As measured, MnB2 (P6/mmm) has a saturation moment per atom of 0.19 μB (per Mn atom, corrected for Mn3B4 impurity). According to PBEsol, ReB2-type manganese diboride has a magnetic moment of 0.00 Bohr magnetons per atom.

At the r²SCAN level, NaHSO4 (P1) shows a magnetic moment of 0.00 Bohr magnetons per atom.

At the r²SCAN level, V2Mo3Zn8Al7 (I4/mmm) shows a magnetic moment of 0.03 Bohr magnetons per atom.

Experimentally, FeCr2O4 (phase not stated) has a saturation moment per atom of 0.12 μB (4.2 K, measured at 10 kOe). At the r2SCAN+U level, FeCr2O4 (I41/amd) shows a magnetic moment of 0.29 Bohr magnetons per atom.

At the r2SCAN+U level, MnSi2B2O8 (P321) shows a magnetic moment of 0.00 Bohr magnetons per atom.

According to r2SCAN+U, CrSi2O6 (P42/mnm) has a magnetic moment of 0.22 Bohr magnetons per atom.

According to r²SCAN, CsRbF2 (R-3m) has a magnetic moment of 0.00 Bohr magnetons per atom.

According to PBE, Cs3AcCl6 (P21/c) has a magnetic moment of 0.00 Bohr magnetons per atom.

At the r2SCAN+rVV10 level, AcMoBO6 (P1) shows a magnetic moment of 0.00 Bohr magnetons per atom.

According to PBE, Nb4WSi3 (I4/mcm) has a magnetic moment of 0.00 Bohr magnetons per atom.

At the r²SCAN level, CuSi2N3 (Cmc21) shows a magnetic moment of 0.00 Bohr magnetons per atom.

At the r2SCAN+rVV10 level, delafossite LuAgO2 shows a magnetic moment of 0.00 Bohr magnetons per atom.

According to r²SCAN, Ta3W6As (P4/mmm) has a magnetic moment of 0.00 Bohr magnetons per atom.

According to r²SCAN, EuIr2Ge2 (I4/mmm) has a magnetic moment of 1.39 Bohr magnetons per atom.

Experiment gives EuAgAs (P63/mmc) a saturation moment per atom of 2.25 μB (single crystal, in a saturating field, along c, 2 K, dc magnetization at 9 T). According to PBE, EuAgAs (P63/mmc) has a magnetic moment of 2.33 Bohr magnetons per atom.

According to r2SCAN+rVV10, V3O2F4 (Pmn21) has a magnetic moment of 0.78 Bohr magnetons per atom.

At the r2SCAN+U level, CsMoBr3 (C2/c) shows a magnetic moment of 0.00 Bohr magnetons per atom.

At the r2SCAN+rVV10 level, Ac3Au3Sb4 (I-43d) shows a magnetic moment of 0.00 Bohr magnetons per atom.

According to PBE0, K3Mg2F7 (I4/mmm) has a magnetic moment of 0.00 Bohr magnetons per atom.

According to vdW-DF3-opt2, LuHCl (R-3m) has a magnetic moment of 0.00 Bohr magnetons per atom.

According to r2SCAN+rVV10, Ba3Zr2O5(O2)2 (Cmc21) has a magnetic moment of 0.00 Bohr magnetons per atom.

According to r2SCAN+U+rVV10, V2MoCl6 (C2/c) has a magnetic moment of 0.00 Bohr magnetons per atom.

According to HSE06, KMo3Se3 (P63/m) has a magnetic moment of 0.00 Bohr magnetons per atom.

At the r²SCAN level, perovskite YGaO3 (Pnma) shows a magnetic moment of 0.00 Bohr magnetons per atom.

At the PBE level, Ta3WMoC4 (R3m) shows a magnetic moment of 0.00 Bohr magnetons per atom.

According to r²SCAN, BaPdSb (P63/mmc) has a magnetic moment of 0.00 Bohr magnetons per atom.

According to HSEsol, Tl2HgSiSe4 (I-42m) has a magnetic moment of 0.00 Bohr magnetons per atom.

According to r2SCAN+rVV10, Rb2S (rubidium sulfide) (P-62m) has a magnetic moment of 0.00 Bohr magnetons per atom.

At the r2SCAN+rVV10 level, H2SO4 (sulfuric acid) (C2/c) shows a magnetic moment of 0.00 Bohr magnetons per atom.

At the r²SCAN level, Ta4GaC3 (P3m1) shows a magnetic moment of 0.00 Bohr magnetons per atom.

At the r²SCAN level, SnSi2O5 (C2/c) shows a magnetic moment of 0.00 Bohr magnetons per atom.

According to r2SCAN+rVV10, Li2GeC3I4 (P-3m1) has a magnetic moment of 0.00 Bohr magnetons per atom.